Calculated properties

orthorhombic GeSi2O6 (C222) (ε_biax = +0.8% in the (001) plane) was studied in HSE06@PBE, where its calculated smallest direct gap equals 6.652 eV.
Within PET-MAD-S 1.6 (machine-learned potential), In3Al3PAs5 (Cm) is found to have a volume of 25.1 Å³/atom.
Within PET-MAD-S 1.6 (machine-learned potential), BiIn2GaO6 (R3) is found to have an elastic constant C44 of 59.22 GPa.
Within SevenNet-l3i5 (machine-learned potential), tetragonal Ni3Hf4P8 (P-4m2) is found to have a volume of 14.9 Å³/atom.
Zr2PbSiO8 (I-4) (on the lattice of Zr2GeSiO8) was studied in PBEsol, where its calculated band gap equals 2.56 eV.
Within r2SCAN, tetragonal ordered Sc0.5In0.5N (P4/mmm) (uniaxial [110] strain of +1%) (remark: without LO-TO splitting) is found to have a highest zone-center phonon of 530 cm-1.
monoclinic Ti2WHfSi4 (Pm) was studied in rSCAN (remark: doubtful: it includes the strain energy of another functional's geometry), where its formation energy equals -0.59 eV/atom.
AlNb2C MAX phase (P63/mmc) (ε_biax = -2% in the (11-20) plane) was studied in PBE, where its volume equals 14.3 Å³/atom.
cubic diamond (C) (P = 1.5 GPa) was studied in r2SCAN+rVV10, where its volume equals 5.6 Å³/atom. Experiment gives C (Fd-3m) at ambient pressure a volume of 5.67 Å³/atom (283 K, diffraction).
monoclinic ordered InP0.5As0.5 (Pm) (ε_biax = -0.5% in the (001) plane) was studied in PBEsol, where its longest distance from In to its first shell of neighbours equals 2.634 Å and its strain normal to the (001) plane equals 0.293 %.
LiNb4O5F (P4/mmm) was studied in r2SCAN, where its volume equals 12.8 Å³/atom.
monoclinic Mn2LiNaO4 (P2) was studied in r2SCAN, where its calculated band gap equals 1.64 eV.